Computed values

Calculations on Ga$_{5}$AlAs$_{6}$ (space group Cm) with DFT-PBE yield an energy of formation of -0.37 eV/atom.
With DFT-PBEsol, we obtain for TiGeO$_{4}$ (space group Cmmm) a shear modulus (Hill average) of 122.1 GPa and a Young's modulus (Hill average) of 312.0 GPa.
Calculations on Nb$_{2}$MoReS$_{8}$ (space group Pmm2) (-0.8% uniaxial strain along [100]) with PBE+D3(BJ) yield a lattice constant a of 3.178 Å, a lattice constant b of 11.94 Å, a lattice constant c of 5.563 Å, a density of 5.697 g/cm³, a mean distance to the nearest neighbour of 2.407 Å and a shortest distance from Nb to its first shell of neighbours of 2.433 Å.
With DFT-PBEsol, we obtain for L12 TiZn$_{3}$ a density of states within about 0.2 eV of the Fermi level of 0.779 states/eV per atom, a mean Fermi velocity of 3.663 10⁵ m/s, a shear modulus (Hill average) of 49.36 GPa, a Young's modulus (Hill average) of 129.4 GPa, an elastic constant C11 of 142.5 GPa and an elastic constant C12 of 99.47 GPa.
Calculations on δ-WN (space group P-6m2) (-0.75% biaxial strain in the (0001) plane) with DFT-PBEsol yield a lattice constant a of 2.826 Å, a lattice constant c of 2.896 Å, a density of 16.41 g/cm³, a mean distance to the nearest neighbour of 2.181 Å, a shortest distance from W to its first shell of neighbours of 2.181 Å and a longest distance from W to its first shell of neighbours of 2.181 Å. Experiment gives unstrained WN (MoC type, hexagonal, P-6m2) a = 2.899, c = 2.832 Å. Experiment gives unstrained WN (hexagonal, P-6m2) a density of 15940 kg/m³.
Calculations on elpasolite Cs2KInF6 (space group Fm-3m) (+1.5% shear strain between [110] and [001]) with mBJ (remark: doubtful: the k-points may have missed a band edge, or a crossing of bands) yield a hole mass (harmonic mean over directions) of 4.239 m_e.
With DFT-PBE, we obtain for wurtzite BeTe (space group P63mc) (-1.2% biaxial strain in the (0001) plane) a lattice constant a of 3.945 Å, a lattice constant c of 6.616 Å, a density of 5.087 g/cm³, a mean distance to the nearest neighbour of 2.431 Å, a shortest distance from Te to its first shell of neighbours of 2.431 Å and a longest distance from Te to its first shell of neighbours of 2.460 Å. When unstrained BeTe (zincblende, F-43m) is measured, the density is 5.09 g/cm³ (calculated (X-ray) density).
With DFT-PBEsol, we obtain for tetragonal WSi$_{2}$ (space group I4/mmm) a density of states within about 0.2 eV of the Fermi level of 0.084 states/eV per atom.
Calculations on geikielite (MgTiO$_{3}$) (space group R-3) with DFT-HSE06 yield a calculated band gap of 5.13 eV. Experiment gives MgTiO3 (R-3) a band gap of 3.7 eV (298 K).
Calculations on Al$_{4}$PAs$_{3}$ (space group Amm2) with DFT-PBEsol yield a bulk modulus of 76 GPa.
With vdW-DF-cx, we obtain for NaTaS$_{3}$ (space group R3c) (remark: without LO-TO splitting) a top optical phonon of 481 cm-1.
Calculations on Fe3Co3PtNi5 (space group Pm) (+1.2% uniaxial strain along [001]) with DFT-PBEsol yield a calculated band gap of 0.00 eV.
Calculations on a nanosheet of FeSe with PET-OMAD-S (machine-learned potential) (remark: without LO-TO splitting) yield a top optical phonon of 342 cm-1.
Calculations on InBN$_{2}$ (space group R3m) with rSCAN yield a mean electron mass of 0.17 m_e.
Calculations on rock-salt GeSe (space group Fm-3m) (at 4.5 GPa) with DFT-PBEsol yield a lattice constant a of 5.448 Å, a density of 6.227 g/cm³, a mean distance to the nearest neighbour of 2.724 Å, a shortest distance from Se to its first shell of neighbours of 2.724 Å, a longest distance from Se to its first shell of neighbours of 2.724 Å and a change in volume of -5.623 %. In the lab, GeSe (high-temperature cubic B1, Fm-3m) at ambient pressure shows a = 5.73 Å. In the lab, GeSe (orthorhombic, Pnma) at ambient pressure shows a density of 5.529 g/cm³.
With DFT (LDA), we obtain for TiMoS3Se (space group P3m1) (on the lattice of WMoS3Se) a calculated band gap of 0.00 eV.
Calculations on HAlO2 (space group Pa-3) with DFT-PBEsol yield a mean electron mass of 0.36 m_e.
With PET-MAD-S 1.6 (machine-learned potential), we obtain for thortveitite-type Cd$_{2}$As$_{2}$O$_{7}$ (+0.75% biaxial strain in the (001) plane) an energy relative to the unstrained cell of 0.547 meV/atom and a mean in-plane stress, positive in tension of 0.842 GPa.
With DFT-PBEsol, we obtain for Cs$_{4}$ZnCl$_{6}$ (space group Im-3m) (+3% uniaxial strain along [001], other dimensions held) an energy relative to the unstrained cell of 1.257 meV/atom and a uniaxial stress, positive in tension of 0.563 GPa.
With HSE06@PBE, we obtain for MgZn$_{3}$O$_{4}$ (space group P3m1) a calculated smallest direct gap of 2.981 eV. In experiments on MgZn3O4 (alloy, P63mc), the band gap is 3.83 eV (film, optical absorption).
With DFT-PBEsol, we obtain for ZnGeN2 (space group R3m) (-1% uniaxial strain along [0001]) a lowest optical phonon at the zone centre (negative if imaginary) of 119.7 cm⁻¹.
Calculations on TlTaS3 (space group Pnma) with GLLB-SC yield a calculated smallest direct gap of 1.086 eV. In experiments on it, the band gap is 0.78 eV (chain structure of edge-sharing double octahedra, powder, optical measurement).
Calculations on rhombohedral BiAlO3 (space group R3c) (at 3 GPa) with DFT-PBE yield a lattice constant a of 5.388 Å, a lattice constant c of 13.32 Å, a density of 8.448 g/cm³, a mean distance to the nearest neighbour of 1.982 Å and a mean distance from the Al site to its 6 nearest neighbours of 1.932 Å. Experimentally, BiAlO3 (perovskite, R3c) at ambient pressure has a density of 8.201 g/cm³ (from unit-cell volume). Experimentally, BiAlO3 (trigonal, R3c) at ambient pressure has a = 5.375, c = 13.393 Å.
Calculations on SnSi3 (space group R3m) with DFT-PBE yield an elastic constant C33 of 150.1 GPa and an elastic constant C44 of 41.62 GPa.
Calculations on HfZr$_{4}$CN$_{4}$ (space group R-3m) (+3% biaxial strain in the (11-20) plane, other dimensions held) with DFT (LDA) yield a mean distance to the nearest neighbour of 2.289 Å, a shortest distance from Zr to its first shell of neighbours of 2.290 Å and a longest distance from Zr to its first shell of neighbours of 2.383 Å.
With LAK, we obtain for Sr$_{2}$SnTiO$_{6}$ (space group P4/mmm) a calculated band gap of 2.55 eV.
With AM05, we obtain for Bi$_{4}$PO$_{4}$Br (space group C2/m) (remark: doubtful: it includes the strain energy of another functional's geometry) an energy of formation of -0.88 eV/atom.
With GW (G₀W₀@PBEsol), we obtain for beta-NaS (+1% biaxial strain in the (0001) plane) a calculated band gap of 2.87 eV.
Calculations on Gd3NCl6 (space group P-1) with PBE+U yield an energy of formation of -2.58 eV/atom.
With PET-OMat-S (machine-learned potential), we obtain for Na$_{3}$SbTe$_{4}$ (space group Pm-3m) a volume of 31.4 Å³/atom.
Calculations on TeMoO6 (space group P4/mmm) with DFT-PBE yield a volume of 14.7 Å³/atom.
With PBE+U, we obtain for Mg$_{2}$FeOF$_{4}$ (space group Cmcm) a net moment of 0.50 μB/atom.